Simulation summary

compound & symmetry & case & functional & remark & net magnetic moment [μB per atom] & measured \\
\hline
rhombohedral GdInO$_{3}$ (gadolinium indate) & R$\bar{3}$c, No. 167 & - & TASK & - & 1.4 & - \\
orthorhombic Co$_{5}$Si & Amm2, No. 38 & - & AM05 & - & 1.1 & - \\
orthorhombic Fe$_{5}$Ga & Cmmm, No. 65 & (001) in-plane biaxial strain of +0.8% & DFT (LDA) & - & 1.8 & - \\
tetragonal CoFe$_{2}$Ge & P4/mmm, No. 123 & (100)-plane biaxial strain: +1%, cell clamped out of plane & HISS & - & 2.0 & unstrained CoFe2Ge (F-43m): saturation moment per atom = 1.35 μB (polycrystal, 5 K, SQUID magnetometry at 5 T) \\
trigonal F$_{6}$FeInSr & P3m1, No. 156 & - & DFT-PBEsol & - & 0.6 & - \\
HfTiMn4 & F-43m & - & DFT (r2SCAN) & doubtful & 0.8 & - \\
rhombohedral MoO$_{6}$TaV$_{2}$ & R3, No. 146 & - & vdW-DF-cx & doubtful: it relaxed to a cell whose proportions differ from the given one's by over 8% & 0.3 & - \\
cubic AlCo$_{2}$Mn & Fm$\bar{3}$m, No. 225 & - & DFT-PBEsol & - & 1.0 & saturation moment per atom = 1 μB \\
hexagonal CuGdO$_{2}$ & P6$_{3}$/mmc, No. 194 & (0001) in-plane biaxial strain of -2% & LDA+U & - & 1.8 & - \\
2H-vanadium(IV) sulfide & - & - & r2SCAN+rVV10 & - & 0.3 & - \\
V2Sn3S7Se3 & P3m1 & - & HSE06+D3(BJ) & - & 0.1 & - \\
orthorhombic CuNiRuTa & Pmmm, No. 47 & lattice parameters set to TaRuPtCu values & DFT-PBEsol & - & 0.0 & - \\
rhombohedral CaF$_{6}$Mn & R$\bar{3}$, No. 148 & uniaxially strained by -4.5% along [0001], zero transverse strain & DFT-PBEsol & - & 0.4 & - \\
tetragonal Al$_{2}$InSb$_{4}$Ti & I$\bar{4}$, No. 82 & - & BLYP & - & 0.1 & - \\
cubic AlIrTiW & F$\bar{4}$3m, No. 216 & lattice parameters set to NbIrTiAl values & r2SCAN+SOC & - & 0.4 & - \\
Sc2Fe3Ir & R-3m & - & DFT (LDA) & - & 0.7 & - \\
tetragonal GaNiPt$_{2}$ & P4/mmm, No. 123 & under +4.5% shear between [001] and [100] & LDA (VWN) & - & 0.0 & - \\
tetragonal GaNi$_{8}$ & I4/mmm, No. 139 & - & DFT-PBEsol & - & 0.3 & - \\
Na2MnSnS4 & I-4 & - & r2SCAN+rVV10 & doubtful: it relaxed to a cell whose proportions differ from the given one's by over 8% & 0.0 & - \\
monoclinic CuGe$_{3}$NiO$_{8}$ & Cm, No. 8 & (100) in-plane biaxial strain of -0.75% & DFT-PBEsol & doubtful: two programs disagree under PBEsol & 0.2 & - \\
orthorhombic IrMn$_{2}$Rh$_{3}$Ta$_{2}$ & Fmmm, No. 69 & - & DFT-PBEsol & - & 0.5 & - \\
MgGdCu2 & Fm-3m & - & hybrid DFT (HSE06) & - & 2.0 & - \\
VCrPt4 & Pmmm & +3% uniaxial strain along [010] & DFT-PBEsol & - & 0.1 & - \\
rhombohedral Ge$_{4}$Mn$_{3}$S$_{3}$Se$_{4}$ & R3m, No. 160 & - & hybrid DFT (HSE06) & not the ground state & 1.1 & - \\